Calculated properties

With PBEsol, we obtain for cubic perovskite barium zirconate (ε_biax = +2% in the (110) plane) a calculated E_gap of 2.88 eV. When unstrained BaZrO3 (perovskite, Pm-3m) is measured, the band gap is 5.0 eV (powder, optical spectroscopy).

With PBE, we obtain for HfZr2Ta3N6 [#25] a calculated E_gap of 0.00 eV.

Calculations on In2GaPAs2 [#119] with HSE06+D3(BJ) yield a calculated E_gap of 0.66 eV.

With rSCAN, we obtain for gamma-triphosphorus pentanitride [#44] (ε_biax = -1.2% in the (001) plane) a calculated E_gap of 3.22 eV. In the lab, P3N5 (amorphous) shows an optical gap of 5.1 eV (film, approximate value).

With r²SCAN, we obtain for Co2Cu2Al [#44] (-1.5% uniaxial deformation along [100]) a calculated E_gap of 0.00 eV.

Calculations on MgGe2HfO5 [#156] with HSEsol yield a calculated E_gap of 1.78 eV.

Calculations on Sc2Ni2SnTe [#160] (P = 6 GPa) with GW (G0W0 from PBE) yield a calculated E_gap of 0.54 eV.

With HSE06@PBE, we obtain for GeSiO4 [Ima2] (on the lattice of SnSiO4) a calculated E_gap of 4.68 eV.